We ran r²SCAN+rVV10 on CuAcO2 (space group R-3m) and found that its net spin moment is 0.00 Bohr magnetons per atom. We ran DFT (PBE) on the (001) face of IrSiTh (space group P4/nmm, tetragonal) and found that its surface formation energy is 0.96 J/m2. When CeRh6Si4 (space group P-6m2, hexagonal) is calculated with r2SCAN meta-GGA, the heat of formation is -1.03 eV per atom. We ran HSE06, with the vacuum from r²SCAN+rVV10 on the (0001) face of beta-zirconium nitride chloride and found that its IP (HSE06, most stable facet) is 7.15 eV and its electron affinity (EA) from the HSE06 hybrid functional is 4.43 eV. When LiRuGa2 (space group Fm-3m) is calculated with r²SCAN+rVV10, the average volume per atom is 13.4 Å^3/atom. As measured, LiRuGa2 (Fm-3m) has a volume of 14.03 Å³/atom (diffraction). We ran r2SCAN meta-GGA on GeNiPr (space group Pnma, orthorhombic) and found that its average volume per atom is 19.4 Å^3/atom. When Au on Pd(100) at +2% strain, at 365 K and 0.2 ML/s is calculated with VASP (PBE), the terrace diffusion barrier Ed is 0.644 eV, the step-down diffusion barrier is 0.518 eV, the log₁₀(N_isl/cm⁻²) is 12.70, the exposed seed area fraction after 1 ML of deposition is 2.87 % and the atoms exchanged into the seed is 0.8 %. We ran r²SCAN+rVV10 on Ca3Se7Sn4 (space group I4/mmm, tetragonal) and found that its average volume per atom is 26.5 Å^3/atom. When the (010) surface of KGaI2 (space group Cmcm) is calculated with r²SCAN+rVV10, the surface formation energy is 0.15 J/m2. We ran our DFT code (r²SCAN) on GaSb, doped with 10^19.51 cm⁻³ Zn, grown at 400 °C with anion share 0.73 and 10^−1 bar of hydrogen, annealed at 400 °C (remark: an upper limit) and found that its log10 of the compensating charge concentration in cm⁻³ is 12. When the (0001) face of AcPPd (space group P-6m2, hexagonal) is calculated with r2SCAN meta-GGA, the surface formation energy is 1.39 J/m2. When CrGe3La (space group P63/mmc, hexagonal) is calculated with DFT (PBE), the density ρ is 7.06 g/cm³, the E_hull (compound itself excluded from the hull) is -6 meV per atom, the cohesive energy (E_coh) is 4.36 eV per atom and the Fermi-level density of states is 0.43 per eV per atom. We ran r2SCAN meta-GGA on the (10-10) face of LiPt (space group P-6m2, hexagonal) and found that its surface formation energy is 1.38 J/m2. When Cu2Pt13Zn5 (space group P2/m, monoclinic) is calculated with r2SCAN meta-GGA, the heat of formation is -0.36 eV per atom. When α-tin(II) sulfide is calculated with r2SCAN meta-GGA, the density ρ is 4.70 g/cm³ and the cohesive energy (E_coh) is 3.52 eV per atom. Measurements on it find a density of 5.22 g/cm³ (orthorhombic, 298 K) and a cohesive energy of 3.53 eV per atom (heats of formation). When Si: silicon with 2 B and 1 N added, and 2 Si removed, in charge state −1, structure 9cc1af is calculated with our DFT code (PBEsol), the energy referenced to the starting point is -2.00 eV. We ran r²SCAN+rVV10 on GdIS (space group Pmmn, orthorhombic) and found that its net spin moment is 0.00 Bohr magnetons per atom. We ran r2SCAN meta-GGA on Bi4O9Y2 (space group C222, orthorhombic) and found that its computed minimum vertical gap between the valence and conduction bands is 1.33 eV. We ran r2SCAN meta-GGA on Au4PbTh (space group F-43m, cubic) and found that its heat of formation is -0.35 eV per atom. When BaNaSb (space group P-62m, hexagonal) is calculated with r2SCAN meta-GGA, the average volume per atom is 35.5 Å^3/atom. When InLa3 (space group Fm-3m, cubic) is calculated with DFT (PBE), the heat of formation is -0.16 eV per atom. When Cs2CuI3 (space group Cmcm, orthorhombic) is calculated with HSE06 hybrid DFT, the computed energy band gap is 3.79 eV. When the (11-1) face of H2N2Th (space group P21/c, monoclinic) is calculated with r²SCAN+rVV10, the ionization potential is 4.47 eV. When Rh on Rh(100), at 700 K and 3 ML/s is calculated with DFT (PBE), the terrace diffusion barrier Ed is 0.912 eV and the step-down diffusion barrier is 1.21 eV.